{"formula": "NaLuO2", "sg": "R-3m", "xc": "r2SCAN+rVV10", "calculated energy band gap [eV]": 4.5}
{"formula": "K₄PO₅H", "sg": "P2₁3", "xc": "HSE", "calculated energy band gap [eV]": 5.1}
{"formula": "PdHg₂Rb₂I₈", "sg": "C2/m", "xc": "HSE", "calculated energy band gap [eV]": 2.0}
{"formula": "Sn₂Co₃FeTi₂", "sg": "Pn3̄m", "xc": "r²SCAN", "calculated energy band gap [eV]": 0.0}
{"formula": "MoSb₂O₈", "sg": "P2₁", "xc": "HSE", "calculated energy band gap [eV]": 2.7}
{"formula": "WLa₆O₁₂", "sg": "R3̄", "xc": "HSE", "calculated energy band gap [eV]": 4.6}
{"formula": "Bi₄CaO₉", "sg": "P3̄", "xc": "HSE", "calculated energy band gap [eV]": 0.5}
{"formula": "Rb2UBr6", "sg": "P21/c", "xc": "HSEsol", "calculated energy band gap [eV]": 3.0}
{"formula": "CaAg8Cd2MnGe4Te8Se8", "sg": "C2", "xc": "HSE", "calculated energy band gap [eV]": 0.9}
{"formula": "Sr6PdTi5V12O48", "sg": "P-1", "xc": "HSE", "calculated energy band gap [eV]": 3.4}
{"formula": "SiNF", "sg": "Pca2₁", "xc": "HSE", "calculated energy band gap [eV]": 7.2}
{"formula": "PtK₂C₂", "sg": "P3̄m1", "xc": "HSE", "calculated energy band gap [eV]": 1.6}
{"formula": "Bi₃LiO₈", "sg": "P2", "xc": "r²SCAN", "calculated energy band gap [eV]": 0.4}
{"formula": "Sr₂₆SiO₂₇", "sg": "R3m", "xc": "r²SCAN", "calculated energy band gap [eV]": 1.5}
{"formula": "HgBe7Te8", "sg": "P-42m", "xc": "HSE", "calculated energy band gap [eV]": 2.2}
{"formula": "rocksalt manganese(II) oxide", "xc": "HSE", "calculated energy band gap [eV]": 3.0, "expt.": "band gap 3.6 eV"}